DFT results

r2SCAN predicts that trigonal Cr$_{3}$NbHf$_{2}$N$_{6}$ (space group P3m1) (at 10 GPa) has a net spin moment of 0.6 Bohr magnetons per atom.
PET-OMat-S (machine-learned potential) gives Mg2Zn3S2Se3 (space group Imm2) (+2% biaxial strain in the (010) plane) an average volume per atom of 24 Å³ per atom.
AM05 gives BaMg2O3 (space group Immm) a m$_{h}$* (harmonic average over directions) of 0.889 m0.
LDA predicts that monoclinic C$_{22}$H$_{17}$N (space group C2) (at 4 GPa) has a calculated minimum vertical band gap of 2.669 eV.
LAK predicts that orthorhombic Ti$_{2}$TaAl$_{3}$ (space group Cmmm) (remark: doubtful: it includes the strain energy of another functional's geometry) has a ΔE$_{f}$ of -0.4 eV/atom.
r2SCAN predicts that AgGaS2 (space group R3m) (on the lattice of AgAlS2) has a calculated minimum vertical band gap of 1.185 eV. Experiment gives unstrained AgGaS2 (I-42d) a band gap of 2.56 eV.
mBJ predicts that Sn2Pb2SeTe3 (space group C2/m) has a calculated bandgap of 0.4 eV.
HSE06 predicts that Ag2CoGeSe4 (space group Pmn21) (spins up-up-down-down) has a maximum atom-resolved spin moment of 2.394 μ_B.
PBEsol gives W4ReMo3Sn4 (space group Amm2) (+1.5% biaxial strain in the (100) plane) a mean density of states in a window of roughly ±0.4 eV centred on E$_{F}$ of 0.438 states/eV per atom, a strain-induced change in total energy of 8.078 meV per atom and a mean in-plane stress σ$_{∥}$ (positive = tensile) of 4.351 GPa.
optB86b-vdW gives monoclinic RuRhFe$_{2}$P$_{4}$ (space group Pm) a net spin moment of 0.0 Bohr magnetons per atom.
PBE+U predicts that LiEuGe2 (space group Pnma) has a ΔE$_{f}$ of -0.5 eV/atom.
mBJ gives trigonal Ba$_{3}$HfMn$_{2}$O$_{9}$ (space group P-3m1) (+4.5% shear strain between [0001] and [11-20]) a net spin moment of 0.0 Bohr magnetons per atom.
PBEsol predicts that CsCl-type TiIr (remark: doubtful: two programs disagree under PBEsol) has a real part of the complex refractive index at 589 nm of 3.487 and an Im(ñ) at 193 nm of 2.356.
HSE06 gives Ag3YGa2Se6 (space group I-4) a calculated minimum vertical band gap of 1.933 eV.
PBEsol+DMFT predicts that hexagonal Ni$_{4}$ZnGaN$_{2}$ (space group P-6m2) has a long-time d-shell moment in the paramagnet (maximum over sites) of 0.171 μ_B, a highest instantaneous on-site magnetic moment of the d electrons of 1.120 μ_B and a mass enhancement m*/m of 1.378.
r2SCAN gives tetragonal NaBeBi (space group P4/nmm) a m$_{h}$* (harmonic average over directions) of 0.151 m0.
SevenNet-0 (machine-learned potential) gives Rh5Fe (space group P4/mmm) a K$_{0}$ of 180 GPa.
HSE06 gives tetragonal Ca$_{2}$NbO$_{4}$ (space group I4/mmm) a calculated bandgap of 0.0 eV.
r2SCAN gives AgGa (space group Pm-3m) an average volume per atom of 17 Å³ per atom. Experiment gives AgGa (Pm-3m) a volume of 15.94 Å³/atom (diffraction).
MACE-MPA-0 (machine-learned potential) predicts that hexagonal CsTmS$_{2}$ (space group P6$_{3}$/mmc) has a K$_{0}$ of 45 GPa.
r2SCAN predicts that tetragonal SrNiIrSn$_{2}$ (space group P4/nmm) has a ΔE$_{f}$ of -0.5 eV/atom.
r²SCAN+D3(BJ) gives monoclinic PtNb$_{2}$Se$_{6}$ (space group C2/m) a unit-cell edge length a of 12.54 Å, a b-axis length of 3.383 Å, a c of 10.42 Å, a mass density of 7.176 g/cm³, a ⟨d$_{NN}$⟩ of 2.525 Å and a β angle of the conventional unit cell of 116.5 °.
PBEsol gives magnesium metasilicate ilmenite a calculated bandgap of 6.0 eV. Experimentally, MgSiO3 (enstatite, Pbca) has a band gap of 8.8 eV (300 K, normal-incidence specular reflectance).
rVV10 predicts that CH8N4O4S (space group P-1) (remark: doubtful) has a m$_{h}$* (harmonic average over directions) of 6.021 m0.
rigid-ion Morse (force field) gives orthorhombic GeSi$_{2}$O$_{6}$ (space group C222) an average volume per atom of 15 Å³ per atom.
r2SCAN predicts that rhombohedral SrBiFeNbO$_{6}$ (space group R3) (remark: doubtful: the cell is unstable against strain in DFT) has an elastic stiffness coefficient c$_{11}$ of 155.5 GPa, an elastic stiffness coefficient c$_{12}$ of 143.6 GPa, an elastic stiffness coefficient c$_{13}$ of 48.75 GPa, an elastic stiffness coefficient c$_{33}$ of 139.2 GPa and an elastic stiffness coefficient c$_{44}$ of 11.68 GPa.
HSE06 predicts that monoclinic yttrium(III) oxide (space group C2/m) (at 20 GPa) has a calculated bandgap of 5.9 eV. When Y2O3 (cubic, Ia-3) at ambient pressure is measured, the band gap is 5.6 eV.
HSE06 predicts that tetragonal CuGa$_{2}$PSe$_{2}$ (space group I-4m2) has a calculated minimum vertical band gap of 1.327 eV and a median energy of optical excitations of 5.532 eV.
BEEF-vdW predicts that rhombohedral MoAgCl$_{6}$ (space group R-3) (+2% uniaxial strain along [1-100]) has a net spin moment of 0.1 Bohr magnetons per atom.
r2SCAN gives TaAlCo3Ni (space group R3m) a mean density of states in a window of roughly ±0.2 eV centred on E$_{F}$ of 0.779 states/eV per atom, an electron spin polarization in an energy window around E$_{F}$ of -7.96 % and a maximum atom-resolved spin moment of 1.374 μ_B.
r2SCAN predicts that orthorhombic ordered Cd$_{0.4}$Mg$_{0.6}$S$_{0.6}$Se$_{0.4}$ (space group Imm2) (-0.8% biaxial strain in the (010) plane) has an electron effective mass of 0.22 m0.
r²SCAN+D3(BJ) predicts that orthorhombic AuS$_{2}$Br (space group C222$_{1}$) has an average volume per atom of 26 Å³ per atom.